Calculated properties

We ran MACE-MPA-0 (machine-learned potential) on Ta2TiSi6 (C222) and found that its ΔE$_f$ is -0.51 eV/atom. We ran PBEsol on TiSiO$_4$ (Pmma, No. 51) and found that its ΔE$_f$ is -2.86 eV/atom. When SbBN$_2$ (Cmm2, No. 35) is calculated with LDA (remark: doubtful: it includes the strain energy of another functional's geometry), the ΔE$_f$ is 0.14 eV/atom. We ran PET-MAD-S 1.6 (machine-learned potential) on Y$_2$Sc$_4$InN$_7$ (R3m, No. 160) and found that its ΔE$_f$ is -1.80 eV/atom. We ran PBE on K$_2$TaVS$_6$ (P4/mmm, No. 123) (remark: doubtful: it includes the strain energy of another functional's geometry) and found that its ΔE$_f$ is -0.84 eV/atom. We ran PET-OMat-S (machine-learned potential) on Sb2AlAs3 (P3m1) and found that its ΔE$_f$ is -0.01 eV/atom. We ran LDA on rock-salt SnP (Fm-3m, No. 225) and found that its ΔE$_f$ is -0.02 eV/atom. We ran TPSS on B$_2$NP (R3m, No. 160) (remark: doubtful: it includes the strain energy of another functional's geometry) and found that its ΔE$_f$ is -0.25 eV/atom. We ran r2SCAN on a nanosheet of ZrSnS$_2$Se$_2$ and found that its ΔE$_f$ is -0.98 eV/atom. We ran revPBE on Cu3Cl2Br (Immm) and found that its ΔE$_f$ is -0.17 eV/atom. We ran PBE+U on Gd$_2$AgC$_{10}$ (Cmmm, No. 65) and found that its ΔE$_f$ is 0.45 eV/atom. When ordered Hf$_{0.25}$Zr$_{0.75}$O$_2$ (Pmm2, No. 25) is calculated with revPBE (remark: doubtful: it includes the strain energy of another functional's geometry), the ΔE$_f$ is -3.26 eV/atom. We ran PBEsol on Ca$_2$TiMnO$_6$ (P4/mmm, No. 123) (remark: not the ground state) and found that its ΔE$_f$ is -2.75 eV/atom. We ran PBE on TiNb$_2$N$_3$ (P-3m1, No. 164) and found that its ΔE$_f$ is -1.24 eV/atom. We ran PBEsol on AlRh (C2/m, No. 12) (remark: doubtful: it includes the strain energy of another functional's geometry) and found that its ΔE$_f$ is -0.87 eV/atom. Experimentally, AlRh (Pm-3m) has a formation enthalpy of -212.7 kJ/mol (powder, direct synthesis calorimetry). We ran rSCAN on SrPbHf$_2$O$_6$ (Pmm2, No. 25) (remark: doubtful: it includes the strain energy of another functional's geometry) and found that its ΔE$_f$ is -3.30 eV/atom. We ran TPSS on Cd2Mg3Se3Te2 (R3m) (remark: doubtful: it includes the strain energy of another functional's geometry) and found that its ΔE$_f$ is -0.89 eV/atom. When ordered Mg$_{0.5}$Cd$_{0.5}$Ga$_2$O$_4$ (F-43m, No. 216) is calculated with PBE, the ΔE$_f$ is -1.87 eV/atom. We ran revTPSS on Cd$_5$HgTe$_6$ (C2/m, No. 12) (remark: doubtful: it includes the strain energy of another functional's geometry) and found that its ΔE$_f$ is -0.22 eV/atom. When ordered Sc$_2$Se$_{1.5}$Te$_{1.5}$ (C2, No. 5) is calculated with PBE (remark: doubtful: it includes the strain energy of another functional's geometry), the ΔE$_f$ is -1.32 eV/atom. When AuZr$_2$ (I4/mmm, No. 139) is calculated with MACE-MPA-0 (machine-learned potential), the ΔE$_f$ is -0.42 eV/atom. We ran PBEsol on Ag$_3$Ga$_4$ (Amm2, No. 38) and found that its ΔE$_f$ is 0.02 eV/atom. When HfZr$_2$NbO$_8$ (R-3m, No. 166) is calculated with PBEsol, the ΔE$_f$ is -3.27 eV/atom. When Mg$_2$Co$_3$Ga$_9$ (Cmcm, No. 63) is calculated with PBE, the ΔE$_f$ is -0.18 eV/atom.